Calculated properties

trigonal hafnium dioxide (HfO2) (P-3m1), strained +5.4% in shear between [11-20] and [0001]
functional: HSE06@PBE
calculated Eg: 6.24 eV
experimental value: unstrained HfO2 (phase not stated): band gap 5.8 eV (approximate value)

α-cristobalite germanium oxide, -2.4% biaxial strain parallel to (001)
functional: hybrid DFT (HSE06)
calculated Eg: 4.98 eV
experimental value: unstrained GeO2 (rutile, P42/mnm): band gap 4.68 eV (10 K, optical absorption)

ordered HfSe1.5S0.5, two-dimensional crystal, -1.6% uniaxial strain along the shortest lattice vector
functional: PBE0@PBE
calculated Eg: 1.82 eV

BiSbS3, sheet
functional: DFT (PBEsol)
calculated Eg: 0.77 eV

rhombohedral ordered Mg0.5Cd0.5Te (R3m)
functional: HSE06@PBE
calculated Eg: 2.10 eV

monoclinic ZrSSe (P2/m), keeping the SnSSe lattice
functional: r2SCAN+rVV10
calculated Eg: 0.80 eV
experimental value: unstrained ZrSSe (alloy, P-3m1): band gap 1.32 eV (optical absorption)

orthorhombic germanium(II) sulfide
functional: HSE06@PBE
calculated Eg: 1.65 eV
experimental value: band gap 1.59 eV (single crystal, room-temperature absorption)

YInSc2Al2N6 (C2), +1.6% uniaxial strain along [010]
functional: DFT (PBE)
calculated Eg: 1.53 eV

4H-carborundum, under biaxial strain of -4.5% in the (0001) plane, other dimensions fixed
functional: GFN1-xTB (tight binding)
calculated Eg: 2.16 eV
experimental value: unstrained SiC (4H, P63mc): band gap 3.26 eV (below 5 K)

rhombohedral MoSTe (R3m), external pressure of 1 GPa
functional: HSE06@PBE
calculated Eg: 0.66 eV

NaYAsBr (R3m), at 6 GPa
functional: GW (G0W0 from PBE)
calculated Eg: 2.44 eV

orthorhombic NaKGeAs2 (Ima2), -1.5% biaxial strain parallel to (001)
functional: WC
calculated Eg: 0.61 eV

trigonal Zn3BeS4 (P3m1)
functional: PBEsol+D3
calculated Eg: 2.49 eV

trigonal B2AlAs3 (P3m1)
functional: hybrid DFT (HSE06)
calculated Eg: 0.55 eV

tetragonal barium yttrium tantalate (Ba2YTaO6) (P4/mmm), under uniaxial strain of -2% in the [110] direction
functional: HSE06@PBE
calculated Eg: 4.28 eV
experimental value: unstrained Ba2YTaO6 (Fm-3m): band gap 4.6 eV (powder, diffuse reflectance)

orthorhombic CuH2OCl (Cmcm)
functional: hybrid DFT (HSE06)
calculated Eg: 2.86 eV